Simulation summary

## Cs2SrPbBi2 (P-4m2, no. 115)
r2SCAN meta-GGA results
calculated VBM–CBM gap: 0.0 eV

## Si3C (Pmn21), -1.5% biaxial strain in the (100) plane, other dimensions held
HSE06 hybrid DFT results
calculated VBM–CBM gap: 0.0 eV

## CsAuF6 (R-3m, no. 166)
HSE06 hybrid DFT results
calculated VBM–CBM gap: 4.8 eV

## NaYOsH6 (F-43m, no. 216)
DFT-LDA results
calculated VBM–CBM gap: 2.7 eV

## LiCu3TiTe4 (P-43m, no. 215)
HSEsol+SOC results
calculated VBM–CBM gap: 1.6 eV
measured: band gap = 1.34 eV (powder, diffuse reflectance)

## Mo2GaC (R-3m, no. 166), at the lattice parameters of Cr2GaC
DFT (PBEsol) results
remark: doubtful: it relaxed to a cell whose proportions differ from the given one's by over 8%
calculated VBM–CBM gap: 0.0 eV
measured: unstrained Mo2GaC (MAX phase, P63/mmc): band gap = 0 eV (a metal, no gap)

## HfS2 (I4/m, no. 87), at the lattice parameters of TiS2
HSE06 hybrid DFT results
calculated VBM–CBM gap: 1.2 eV
measured: unstrained HfS2 (P-3m1): band gap = 1.96 eV (indirect)

## Ba3Sr2CaSi2Cl4 (C2)
HSE06 hybrid DFT results
calculated VBM–CBM gap: 0.7 eV